{"compound": "freestanding WSe2 monolayer with adsorbed O3", "system": "intact molecule, surface coverage 0.66 nm^-2", "method": "r2SCAN+rVV10", "remark": "the gap nearly closes, so it's sensitive to the cell and method", "minimum non-bonding separation of adsorbate O from surface Se [Å]": 2.95, "maximum change in O–O bond length upon adsorption [Å]": 0.018}
{"compound": "R3m InGaZnO4 with Al substituted for 6.25% of the Zn atoms (7.7×10²⁰ cm⁻³)", "system": "crystalline, Ga and Zn in distinct layers, ordered neutral dopants, lattice constants fixed at pristine r2SCAN values, SOC neglected", "method": "TASK on r2SCAN geometries", "remark": "not checked against measurements", "height of the Fermi level above the conduction band bottom for rigid-band doping of the pure crystal to the same free-electron density [eV]": 0.918, "electronic density of states at EF from the undoped band structure, rigidly filled with the same number of conduction electrons [per eV per cm³]": 1.5e+21}
{"compound": "one Ru atom filling a single Zr vacancy 1.1 Å beneath the Si-terminated (021) facet of ZrSi2", "system": "axes c < a < b", "method": "rev-vdW-DF2", "remark": "this method missed its lab check on pure metals", "ΔE_sub (Ru from Ru(s), Zr to Zr(s)) [eV]": 1.29, "segregation energy E_seg with respect to the same type of site at a depth of 4.6 Å (negative if this site is favoured) [eV]": -1.40}
{"compound": "the gas-phase dissociative electron attachment e⁻ + Ag(MeCp) → Ag + MeCp⁻", "method": "r2SCAN-D4//ωB97X-D3(BJ)", "remark": "not checked against measurements", "0 K thermochemical threshold energy [eV]": -0.13}
{"compound": "HfCl4 adsorbed on Si(111), with one CH3 on each top Si atom", "system": "coverage 0.87 per nm², intact", "method": "rev-vdW-DF2//r2SCAN+rVV10", "remark": "not checked against measurements", "energy of adsorption, negative when adsorption is favorable [eV]": -0.33}
{"compound": "gas-phase MoF5(NCO) fragmentation yielding MoF5 and NCO", "method": "PBE0-D3(BJ)//ωB97X-D3(BJ)", "remark": "not checked against measurements", "bond cleavage energy at 0 K [eV]": 2.46}
{"compound": "zinc at the Σ5 (210)[001] symmetric tilt grain boundary in fcc iridium", "system": "solute concentration at the boundary of 1 atom/0.83 nm²", "method": "r2SCAN", "remark": "not checked against measurements; the fracture surfaces are metastable", "FS segregation energy with the solute in its most stable site on either fracture surface, substitutional site in bulk Ir as zero (negative = bound) [eV]": -1.56}
{"compound": "WCl5 on amorphous Si3N4 (4.3 NH2 and 4.3 NH per nm²)", "system": "intact molecule, surface coverage 0.86 nm^-2", "method": "r2SCAN+rVV10", "remark": "one small patch, and a learned potential made the glass; the surface is metastable, as it has a lower form; a bond of the surface opens", "q_ads (Bader, net) [e]": -0.48, "adsorption-induced vacuum level shift [eV]": 1.84, "absolute Hirshfeld spin moment of the adsorbate [Bohr magnetons]": 1.02}
{"compound": "4H-SiC", "system": "In(Si), substitution at the 2b Wyckoff site, 4-fold coordinated by carbon, mean distance 1.89 Å, chemical potentials set to those of the pure elements", "method": "rev-vdW-DF2 with HSE06 band edges", "remark": "a lower state may be missing; not checked against measurements", "formation energy ΔEf with the Fermi level at the center of the bandgap [eV]": 3.82, "favoured charge state with the Fermi energy at the middle of the band gap [e]": -1}
{"compound": "the reaction SiN* → N* + Si* on Si-terminated NiSi2(111)", "method": "r2SCAN+rVV10//rev-vdW-DF2", "remark": "not checked against measurements", "reaction energy relative to isolated adsorbed species, without coadsorbate interactions [eV]": 1.03}
{"compound": "zinc-blende SiGe", "space_group": "F-43m", "system": "Li migration by the interstitial mechanism, an ordered alloy, path: the lowest for long-range travel, charge +1", "method": "r2SCAN", "remark": "a rival form or path lies close; not checked against measurements", "minimum eigenvalue of ΔPij = Pij(saddle) − ⟨Pij(ground state)⟩, averaged over orientations, P being the elastic dipole tensor (positive for expansion) [eV]": -0.4, "ΔP2 (ΔP1 ≤ ΔP2 ≤ ΔP3), principal values of the saddle-point elastic dipole minus the orientation-averaged ground-state dipole, positive = expansive [eV]": 2.6, "max. principal value of the migration dipole tensor, transition state minus orientational average of the ground state (> 0 for expansion) [eV]": 2.6}
{"compound": "TiNiSi-type LaPtSn", "space_group": "Pnma", "system": "axes b < a < c", "method": "r2SCAN", "unit cell dimension a [Å]": 7.631, "lattice parameter b [Å]": 4.695, "lattice parameter c [Å]": 8.099, "expt.": "a = 7.559, b = 4.66, c = 8.05 Å (diffraction, on the paper's own axes)"}
{"compound": "3C-SiC (space group F-43m) doped with 1.8×10²¹ cm⁻³ Te occupying 3.7% of the C sites", "system": "neutral dopants arranged periodically, fixed undoped r2SCAN cell, without spin-orbit interaction", "method": "HSE06 on r2SCAN geometries", "remark": "not checked against measurements", "energy shift upon doping of the lowest component of the split valence band maximum [eV]": -0.472, "spectral weight of the lowest sublevel of the split valence band edge [%]": 29, "dopant-induced energy shift of the second-lowest-lying state split from the valence-band edge [eV]": 0.223, "spectral weight (SW) of the second lowest of the levels split from the top of the valence band [%]": 67}
{"compound": "gaseous Te(CF3)", "system": "name: (trifluoromethyl)tellurium", "method": "ωB97X-D3(BJ)", "zero-point energy correction [eV]": 0.367, "lowest vibrational frequency in the harmonic approximation [cm⁻¹]": 168, "largest harmonic wavenumber [cm⁻¹]": 1168}
{"compound": "gas-phase EI fragmentation TaCl4(O2CH) + e⁻ → [TaCl3(O2CH)]⁺ + Cl + 2e⁻", "method": "r2SCAN-D4//ωB97X-D3(BJ)", "remark": "not checked against measurements", "0 K thermochemical threshold energy [eV]": 10.90}
{"compound": "the reaction Rh(C2H4)2(acac)* + O* → Rh(C2H4)2* + CH3C(O)2CHC(CH3)O* on Rh(211)", "system": "acac: acetylacetonate", "method": "harmonic transition-state theory on RPBE//rev-vdW-DF2", "remark": "only an estimate, as no saddle converged", "log10 of the site-normalized forward rate constant in s⁻¹ at unit coverages, 200 °C": 3.1, "log10 of the site-normalized forward rate constant in s⁻¹ at unit coverages, 300 °C": 5.0, "log10 of the site-normalized forward rate constant in s⁻¹ at unit coverages, 400 °C": 6.3}
{"compound": "Co(CO)* → Co* + CO* step on aluminum/cobalt-terminated CoAl(110)", "method": "r2SCAN+rVV10//rev-vdW-DF2", "remark": "this method puts whole depositions too far uphill; the energy of spin polarization is rev-vdW-DF2's; the program warned about an electronic state; the slab's lower magnetic state isn't used", "reaction energy relative to isolated adsorbed species, without coadsorbate interactions [eV]": -0.50}
{"compound": "SiF2N(CH3)2* dissociation into SiFN(CH3)2* and F* on the Si-terminated C49-TiSi2(021) surface (a < c < b)", "method": "r2SCAN+rVV10//rev-vdW-DF2", "remark": "the same calculation in rev-vdW-DF2 missed its lab check", "Ea from the adsorbed reactant [eV]": 0.59}
{"compound": "pyridine adsorbed on Ge(100)-(2×1), with one Cl on each dimer atom", "system": "intact molecule, surface coverage 0.78 nm^-2", "method": "r2SCAN+rVV10", "remark": "a bond of the surface opens", "q_ads (Bader, net) [e]": 0.21, "adsorption-induced vacuum level shift [eV]": -1.34}
{"compound": "entrance complex for the HfI3 + SiH3I abstraction channel of the gas-phase HfI4 + SiH3 reaction", "system": "multiplicity: doublet", "method": "PBE0-D3(BJ)//ωB97X-D3(BJ)", "remark": "not checked against measurements; strong spin-orbit coupling is left out", "H(298 K) − ΣH(free reactants, 298 K) [kJ/mol]": -46.8}
{"compound": "baddeleyite-type HfO2", "system": "La(Hf), charge state -1, free-carrier scattering neglected, directionally averaged", "method": "r2SCAN + T-matrix and Boltzmann transport", "remark": "this method missed its lab check on dopants that give free carriers; the defect's scattering is probably a little low; the host's anharmonic force constants fit less well than usual", "defect density required to reduce the lattice thermal conductivity by 10% at room temperature [per cm³]": 5.1e+19, "defect density required to reduce the lattice thermal conductivity by 50% at room temperature [per cm³]": 7.8e+20}
{"compound": "clean (0001) facet of Ru", "system": "reaction OctSH → C8H17S* + H* (by C-H scission; OctSH = 1-octanethiol), 1.57 nm² supercell", "method": "r2SCAN+rVV10", "qB(reacting Ru, TS) from Bader charge analysis [e]": 0.06, "qB(reacting C, TS) from Bader charge analysis [e]": -0.22, "qB(reacting H, TS) from Bader charge analysis [e]": 0.00}
{"compound": "gaseous CoCl2(PMe3)⁺", "system": "triplet, cation of: dichloro(trimethylphosphine)cobalt", "method": "ωB97X-D3(BJ)", "Co partial atomic charge (Hirshfeld) [e]": 0.37, "net charge on each Cl atom from Hirshfeld population analysis [e]": -0.10, "Hirshfeld charge on the trimethylphosphine ligand [e]": 0.83, "Hirshfeld Nα − Nβ for the Co atom": 2.08, "lowest Hirshfeld spin population on a single Cl atom": 0.07, "maximum Hirshfeld Nα − Nβ on one Cl atom": 0.08}
{"compound": "a Si dangling bond (backed by two N and one O) near the interface of Si2N2O on Si(001)", "system": "3.5 Å into the amorphous Si2N2O from interface 1, total charge 0, reaction: Si• + HCl → Si-Cl + H", "method": "r2SCAN", "remark": "one path at one site in one model; an end point may not be fully relaxed; the path dips below its start; not checked against measurements", "initial-state energy, EIS, with the lone neutral dangling bond and HCl in the gas phase as the energy zero [eV]": 1.01}